At the r2SCAN+rVV10 level, HgSnSbAs (Cc) shows a volume of 31.1 Å³ per atom.
According to r2SCAN+rVV10, Li2BaSnTe4 (I-42m) has a volume of 33.2 Å³ per atom.
At the DFT-r2SCAN level, V2AuC (No. 194) shows a volume of 12.4 Å³ per atom.
At the DFT-r2SCAN level, TmRh6Si4 (No. 187) shows a volume of 14.3 Å³ per atom.
At the B3LYP level, Ga32O47Te (C2) shows a volume of 10.3 Å³ per atom.
According to r2SCAN+rVV10, Ba3Ag2S4 (No. 12) has a volume of 26.2 Å³ per atom.
At the DFT-r2SCAN level, NiIrO4 (No. 65) shows a volume of 10.2 Å³ per atom.
At the r2SCAN+rVV10 level, CaHf15O31 (No. 1) shows a volume of 11.8 Å³ per atom.
At the DFT-r2SCAN level, SrLaMgTaO6 (No. 4) shows a volume of 12.7 Å³ per atom.
At the DFT-r2SCAN level, PrGaO3 (No. 62) shows a volume of 11.7 Å³ per atom.
According to DFT-r2SCAN, Y3GaO (No. 63) has a volume of 21.1 Å³ per atom.
According to r2SCAN+rVV10, Sr2Au2Bi (P4/mbm) has a volume of 28.0 Å³ per atom.
At the DFT-r2SCAN level, VCo4Be3 (Im-3m) shows a volume of 9.3 Å³ per atom.
According to HSEsol, CaAg2Te2 (P-3m1) has a volume of 26.6 Å³ per atom.
At the DFT-r2SCAN level, Li2MgSiSe4 (Pmn21) shows a volume of 23.6 Å³ per atom.
At the r2SCANh level, Zr7TiO8Se8 (No. 146) shows a volume of 16.2 Å³ per atom.
Experimentally, CaSiO3 (P-1) has a volume of 13.36 Å³/atom (diffraction). At the DFT-HSE06 level, breyite (CaSiO3) shows a volume of 12.7 Å³ per atom.
According to DFT-r2SCAN, CaZn7Sn8As16 (No. 82) has a volume of 26.1 Å³ per atom.
According to DFT-r2SCAN, HfCr2 (Fd-3m) has a volume of 15.7 Å³ per atom.
According to DFT-r2SCAN, HfMn3 (No. 156) (non-spin-polarized) has a volume of 13.0 Å³ per atom.
At the DFT-r2SCAN level, K2ZnTe2 (Ibam) shows a volume of 35.7 Å³ per atom.
According to DFT-HSE06, AgIn2SbTe2 (No. 8) has a volume of 34.7 Å³ per atom.
When ZnAl2Se4 (I-4) is measured, the volume is 23.58 Å³/atom (diffraction). At the DFT-r2SCAN level, ZnAl2Se4 (No. 82) shows a volume of 24.2 Å³ per atom.
In the lab, NaAg3O2 (Ibam) shows a volume of 16.00 Å³/atom (diffraction). At the DFT-r2SCAN level, NaAg3O2 (No. 72) shows a volume of 15.8 Å³ per atom.